At the PET-OMat-S (machine-learned potential) level, barium yttrium palladium phosphide (BaYPd2P2) (space group P-3m1) (remark: without LO-TO splitting) shows a highest optical phonon frequency at Γ of 287 cm⁻¹.
In the lab, unstrained MgLa2SnO6 (P21/c) shows a highest zone-centre phonon of 668.6 cm⁻¹ (powder, Raman). According to HSE06, magnesium lanthanum tin oxide (MgLa2SnO6) (space group R-3) ([0001] axis strained by +2.4%, remaining dimensions unchanged) (remark: without LO-TO splitting) has a highest optical phonon frequency at Γ of 670 cm⁻¹.
At the r2SCAN level, Mg3BN3 (space group P63/m) (at a pressure of 9 GPa) (remark: without LO-TO splitting) shows a highest optical phonon frequency at Γ of 1051 cm⁻¹.
According to r2SCAN, InAl3Sb4 (space group I-42m) (remark: without LO-TO splitting) has a highest optical phonon frequency at Γ of 328 cm⁻¹.
At the r2SCAN level, stannite Cu2CdSnS4 (space group I-42m) (at 6 GPa) (remark: without LO-TO splitting) shows a highest optical phonon frequency at Γ of 381 cm⁻¹.
At the N12 level, TiV2Ru (space group F-43m) (at 9 GPa) (remark: without LO-TO splitting) shows a highest optical phonon frequency at Γ of 310 cm⁻¹.
In the lab, unstrained SiC (3C (zinc blende), F-43m) shows a highest zone-centre phonon of 797.5 cm⁻¹ (292 K, FTIR reflectance). At the PBEsol level, SiC (space group P3m1) (uniaxial strain ε = +1.5% along [11-20]) (remark: without LO-TO splitting) shows a highest optical phonon frequency at Γ of 916 cm⁻¹.
According to SevenNet-0 (machine-learned potential), La2N (space group P4/mmm) (remark: without LO-TO splitting) has a highest optical phonon frequency at Γ of 149 cm⁻¹.
At the HSE06 level, hafnium ruthenium arsenide (HfRu2As2) (space group I4/mmm) (at the lattice parameters of HfRu2P2) (remark: without LO-TO splitting) shows a highest optical phonon frequency at Γ of 452 cm⁻¹.
According to r2SCAN, intermetallic TiRh2Al3 (space group P4/mmm) (+1.5% (001) biaxial strain, out-of-plane dimension fixed) (remark: without LO-TO splitting) has a highest optical phonon frequency at Γ of 388 cm⁻¹.
Experimentally, Mg2SiO4 (Fd-3m) has a highest zone-centre phonon of 834 cm⁻¹ (Raman). According to PBEsol, ringwoodite (Mg2SiO4) (remark: without LO-TO splitting) has a highest optical phonon frequency at Γ of 808 cm⁻¹.
At the PBEsol level, K2SeCl4 (space group I4/mmm) (at the lattice parameters of K2TeCl4) (remark: without LO-TO splitting) shows a highest optical phonon frequency at Γ of 258 cm⁻¹.
At the HISS level, TiSe2 (space group P42/mnm) (remark: without LO-TO splitting) shows a highest optical phonon frequency at Γ of 342 cm⁻¹.
At the PET-OMat-S (machine-learned potential) level, NaGeO6I (space group P312) (under biaxial strain of -2% in the (0001) plane) (remark: without LO-TO splitting) shows a highest optical phonon frequency at Γ of 689 cm⁻¹.
At the PET-MAD-S 1.6+D3(BJ) (machine-learned potential) level, rubidium cadmium zinc arsenide (Rb2CdZnAs2) (space group P-6m2) (remark: without LO-TO splitting) shows a highest optical phonon frequency at Γ of 231 cm⁻¹.
Experimentally, NiSi (Pnma) has a highest zone-centre phonon of 398 cm⁻¹ (film, Raman scattering at room temperature). According to PET-MAD-S 1.6 (machine-learned potential), nickel silicide (NiSi) (space group Pmmn) (remark: without LO-TO splitting) has a highest optical phonon frequency at Γ of 368 cm⁻¹.